Simulation summary

In5AlAs2Sb4 in Pm by PBE -> volume 33 Å3/atom
hexagonal TiCoGe in P-62m by r2SCAN -> net spin moment 0.2 μ_B/atom
cubic Ta6SnPb in Pm-3, neutral Pb vacancy, simulation box of 32 atoms by PBE (remark: doubtful: the average over energy may be far from the value at the Fermi level itself, and can even change the other way) -> density of states within about 0.4 eV of the Fermi energy 1.016 states/eV per atom
monoclinic TiSnSe4 in P21/m by PBE+D3(BJ) -> a 8.637 Å, b-axis lattice constant 3.689 Å, c-axis length 8.869 Å, conventional unit-cell parameter β 94.54 °
GeBi2Te4, sheet by LDA -> conduction band minimum below the vacuum level 4.5 eV
Cs2HfS3 in P21/m by HSE06@PBE -> calculated lowest direct band-gap energy E_dir 2.534 eV
(100)-oriented tetragonal LaNi2Ge2 surface in I4/mmm, 8.3 Å slab by PBE (remark: doubtful: it includes the strain energy of another functional's geometry) -> surface energy σ 1.2 J m⁻²
(001)-oriented MoPt2-type VNi2 surface, 7.5 Å slab by LDA -> density of states within about 0.2 eV of the Fermi energy 1.365 states/eV per atom
BaPbSr2Ti4O12 in P4/mmm by AM05 (remark: doubtful: it includes the strain energy of another functional's geometry) -> formation energy from the elements -2.9 eV atom⁻¹
tetragonal Cu4TiS4 in I-42m by PBEsol -> a 5.370 Å, c-axis length 10.49 Å, ρ 4.722 g/cc, average distance from each atom to its closest neighbor 2.292 Å, smallest interatomic separation 2.286 Å
trigonal Ta2Nb3VN6 in P3 by WC -> density of states within about 0.4 eV of the Fermi energy 0.223 states/eV per atom
orthorhombic ordered ZnSe0.5Te0.5 in Pmn21 by PBE (remark: doubtful: it includes the strain energy of another functional's geometry) -> formation energy from the elements -0.6 eV atom⁻¹
(11-20)-oriented trigonal CdHgZnS3 surface in P3m1, 8.2 Å slab by LDA (remark: doubtful: it includes the strain energy of another functional's geometry) -> surface energy σ 0.4 J m⁻²
InGa4P5 in Cm, (010) surface, 5.8 Å film by PBEsol -> ionization potential 5.3 eV
(11-20)-oriented rhombohedral ordered Cd0.2Zn0.8Te surface in R3m, 4.3 Å slab by PBEsol -> ionization potential 5.4 eV
(11-20)-oriented trigonal GaAlBAs3 surface in P3m1, 3.8 Å slab by r2SCAN -> conduction band minimum below the vacuum level 3.8 eV
CuPt-ordered InGaAs2 in R3m, (11-20) surface, 4.2 Å film by PBE -> ionization potential 5.1 eV
monoclinic Sr2HfSnO6 in C2/m, neutral O vacancy (4-fold site), 30-atom host supercell, chemical potentials taken from the elemental phases by LDA -> formation enthalpy 5.1 eV
w-boron nitride in P63mc, neutral interstitial N, B-rich case, periodic cell with 36 atoms by SevenNet-0+D3(BJ) (machine-learned potential) -> formation enthalpy 8.7 eV
trigonal Mo4S5SeTe2 in P3m1, neutral antisite Se on the S sublattice (site 5 of 5), 36-atom host supercell, chemical potentials taken from the elemental phases by LDA (remark: doubtful: it includes the strain energy of another functional's geometry) -> formation enthalpy 0.6 eV
CdHg2Zn3Se6 in Cm, (010) surface, 6.3 Å film by HSE06@PBE -> ionization potential 6.3 eV
AuAlSb4O12 in P2/m, neutral Sb vacancy (site 1 of 2), 36-atom cell, from the pure elements by PBE (remark: doubtful) -> formation enthalpy 5.0 eV
AuCuFe2Bi2, film, in (001) orientation,, approximately 8 Å thick, with Sb on the outermost Bi sites by PBE -> average distance from each atom to its closest neighbor 2.700 Å, vertical distance between the top and bottom atoms 4.725 Å, separation between a replacement atom and the closest atom in the rest of the thin film 2.786 Å
(010)-oriented monoclinic Cs2O6BrCl surface in Cm, 9.6 Å slab by HSE06@PBE -> calculated E_g 5.8 eV
monoclinic Sn2Ge2Se2STe in Pm by rev-vdW-DF2 -> mean separation ⟨d⟩ between selenium and its 3 closest neighbors 2.715 Å, mean separation ⟨d⟩ between sulfur and its 3 closest neighbors 2.580 Å
orthorhombic ZrVP in Pnma, neutral antisite vanadium on the P sublattice, 24-atom host supercell, chemical potentials taken from the elemental phases by r2SCAN -> formation enthalpy 4.9 eV
monoclinic TiPt3Si4 in Pm by r2SCAN -> a 5.542 Å, b-axis lattice constant 3.564 Å, c-axis length 6.191 Å
orthorhombic tridymite (silicon dioxide) in C2221, (110) surface, 8.8 Å slab by PBE -> ionization potential 7.1 eV; vs measured: SiO2 (amorphous): ionisation energy = 9.4 eV
MoW2Se3Te3, two-dimensional crystal by Stillinger-Weber (force field) (remark: doubtful: the cell and its end members may not have kept one structure) -> E_mix (reference: WSeTe and MoSeTe sheets of the same type) 0.001 meV per atom
(010)-oriented orthorhombic IrIn2 surface in Fddd, 5.0 Å slab by MACE-MPA-0 (machine-learned potential) -> surface energy σ 0.9 J m⁻²
tetragonal VTaO4 in I-4m2 by SevenNet-l3i5 (machine-learned potential) -> elastic constant C44 35.36 GPa, Poisson's ratio (Hill) 0.357, speed of sound (longitudinal, polycrystalline) 5.691 km/s, transverse acoustic velocity v_T in polycrystalline form 2.681 km/s, θ_D from elastic constants 384.3 K
epsilon-indium monoselenide, two-dimensional crystal, number of layers: 3 by PBE+D3(BJ) -> conduction band minimum below the vacuum level 4.7 eV; vs measured: InSe (layered, R3m): electron affinity = 4.45 eV (few layers)